compound; symmetry; functional; volume [Å3/atom]; measured
Ca₂LuNO₂; No. 139; r2SCAN; 13.6; -
molybdenum phosphide; No. 109; r2SCAN; 14.4; MoP (P-6m2): volume = 14.35 Å³/atom (diffraction)